First-principles data

tetragonal MgZrGa6 (P4/mmm), neutral antisite Mg on the Ga sublattice (site 1 of 2), 32-atom cell, from the pure elements by MACE-MPA-0 (machine-learned potential) => formation energy E_f 0.05 eV
HfTaSe3Te (P3m1), neutral Se vacancy (site 1 of 3), 24-atom cell by rVV10 => electronic density of states near the Fermi level (within about 0.4 eV) 0.557 states/eV per atom
MgHg2SSe2 (Cmc21), (100) surface, 12.7 Å film by HSE06 => ionisation energy 6.44 eV
orthorhombic ZrPtNi2Pd2 (Imm2) by HSE06 => V/N 14.4 A^3/atom
triclinic Bi3Sb3S2Te7 (P1) by HSE06+D3 => calculated VBM–CBM gap 1.11 eV
orthorhombic Cr5Co (Cmmm) by PBEsol (remark: doubtful) => lattice parameter a 3.961 angstrom, b 11.87 angstrom, lattice parameter c 2.840 angstrom, ρ 7.928 g cm⁻³, mean nearest-neighbour distance 2.422 angstrom, minimum nearest-neighbour distance 2.406 angstrom
tetragonal Ti5Co3Al2(101) surface (P4/mmm), 11.3 Å film by PBEsol => work function φ 3.88 eV
Rb2AgCoCl6 (P-3m1), (10-10) surface, 5.9 Å film by TM => calculated min. direct gap 1.159 eV
monoclinic VSnPtS6 (Cm), two-dimensional crystal, 1 layer by HSE06+D3(BJ) => highest spin moment of any atom 1.111 Bohr magnetons
tetragonal AuSn3Sb2 (I4/mmm) by r2SCAN => electronic density of states near the Fermi level (within about 0.4 eV) 0.427 states/eV per atom
NiZnAs (F-43m), Al substituting for Zn, 1 in 8 by PBEsol+DMFT => largest lasting magnetic moment of any d shell in the paramagnetic regime 0.038 Bohr magnetons, largest equal-time local magnetic moment of any d shell 0.944 Bohr magnetons
hexagonal FrZnBi(11-20) surface (P-6m2), 11.7 Å film by optPBE-vdW => calculated min. direct gap 0.367 eV
Mg3Sn2ZnO6 (Pm), N substituting for O (next to 1 Mg and 3 Sn), 1 in 24 by RS-DDH (remark: doubtful: the moment doesn't fit the electron count, so bands are partly filled on this k-mesh) => calculated largest spacing between adjacent energy levels near the Fermi level 1.863 eV, calculated energy gap between occupied and unoccupied states 0.000 eV, net μ_spin per cell 0.500 Bohr magnetons, highest spin moment of any atom 0.182 Bohr magnetons
hR24-WB3(10-10) surface (R-3m), 6.0 Å film by HSE06 (remark: doubtful: it includes the strain energy of another functional's geometry) => surface formation energy 3.90 J/m2
orthorhombic Zr3TaN2 (Cmcm) by r2SCAN => electronic density of states near the Fermi level (within about 0.4 eV) 0.407 states/eV per atom
tetragonal Ru4CuAl5(101) surface (P4/mmm), 11.8 Å film by LDA => work function φ 3.93 eV
trigonal TlCrOsO6(11-20) surface (P312), 5.1 Å film by HSE06 => calculated VBM–CBM gap 3.02 eV
hexagonal BiSeBr (P6_3mc), two-dimensional crystal, 4 layers by HSE06+D3 (remark: doubtful: two programs disagree under rev-vdW-DF2) => calculated min. direct gap 1.401 eV [observed: BiSeBr (Pnma): smallest direct gap = 1.54 eV (film, room-temperature photoluminescence peak)]
monoclinic TiTa2Nb6(001) surface (C2/m), 10.0 Å film by r2SCAN => mean nearest-neighbour distance 2.718 angstrom, film thickness (nucleus to nucleus) 8.875 angstrom, minimum nearest-neighbour distance 2.591 angstrom
ScInTe2 (R3m), As substituting for Te (site 1 of 2), 1 in 14 by SG4 (remark: doubtful: it includes the strain energy of another functional's geometry) => ΔE_sub 0.62 eV
orthorhombic Mn3FePt2Ni6 (Pmm2), neutral antisite Mn on the Ni sublattice (site 3 of 3), 24-atom cell by PBEsol (remark: doubtful) => electronic density of states near the Fermi level (within about 0.4 eV) 0.998 states/eV per atom, spin polarization near the Fermi level 8.83 %, net μ_spin per cell 27.91 Bohr magnetons, highest spin moment of any atom 3.293 Bohr magnetons
tetragonal MnFe2Co9 (P4/mmm) by SevenNet-l3i5 (machine-learned potential) => elastic modulus C44 129.5 GPa, ν (Hill average) 0.329
cubic K2IrBr6(111) surface (Fm-3m), 5.9 Å film by HSE06 (remark: doubtful: the cells may be in different spin or electronic states, so their differences needn't come from the stated change) => work function φ 6.67 eV
Al5PAsSb3 (Imm2), (100) surface, 8.4 Å film by sX-LDA => calculated VBM–CBM gap 0.98 eV
orthorhombic ordered CuFeCoSn0.5Ge1.5 (Pmm2) by PBEsol => ρ 8.803 g cm⁻³, mean nearest-neighbour distance 2.412 angstrom, lattice parameter a 3.791 angstrom, b 5.034 angstrom, lattice parameter c 6.854 angstrom, Ge–neighbour distance averaged over the 6 closest atoms 2.431 angstrom
tetragonal SrH4N2(110) surface (I4_1/amd), 7.7 Å film by HSE06 => ionisation energy 5.19 eV
rhombohedral YZr2Zn9 (R-3m) by MACE-MPA-0 (machine-learned potential) (remark: without LO-TO splitting) => highest Γ-point phonon frequency 214 cm⁻¹
monoclinic CrFeCo2 (C2/m) by PBEsol => electronic density of states near the Fermi level (within about 0.4 eV) 1.272 states/eV per atom, mixing enthalpy with respect to Pmma CrCo and Pmma FeCo -47.97 meV/atom
tetragonal ordered ZrPdCuGa0.5Al0.5 (P-4m2), neutral antisite Pd on the Al sublattice, 32-atom cell by PBEsol => electronic density of states near the Fermi level (within about 0.4 eV) 0.482 states/eV per atom
rhombohedral CaPdCuZn (R3m), Sr incorporated on the Ca sublattice, 1 in 8 by r2SCAN => electronic density of states near the Fermi level (within about 0.4 eV) 0.394 states/eV per atom
CdVO3 (P-1) by rev-vdW-DF2 => B0 35 GPa
Pt2Pd (I4/mmm), (110) surface, 5.9 Å film by HSE06 (remark: doubtful: it includes the strain energy of another functional's geometry) => surface formation energy 1.87 J/m2